Simulation summary

Hf2SnSe6 (C2/m) by r2SCAN+rVV10 -> atomic volume 26.3 Å³/atom
Co2FeGa2Ir2Zn (P4mm) by BEEF-vdW -> atomic volume 13.0 Å³/atom
cuprous ferrite (C2/m), under biaxial strain of -1.2% in the (001) plane by PBEsol -> atomic volume 10.7 Å³/atom [experimental value: unstrained CuFeO2 (R-3m): volume 11.41 Å³/atom (diffraction)]
Ag2Ga3Sc6Sn (I4mm) by r²SCAN -> atomic volume 19.8 Å³/atom
NV2Zr (Cmmm), at 15 GPa by PBEsol -> atomic volume 12.2 Å³/atom
fcc iridium (Fm-3m), under biaxial strain of +1.5% in the (110) plane by MS2 -> atomic volume 14.3 Å³/atom [experimental value: unstrained Ir (Fm-3m): volume 14.15 Å³/atom (diffraction)]
Cd2SSeTe2Zn2 (Amm2), under biaxial strain of -0.8% in the (001) plane by PBEsol -> atomic volume 26.9 Å³/atom
BaIrPtSi2 (I-4m2) by MS0 -> atomic volume 21.0 Å³/atom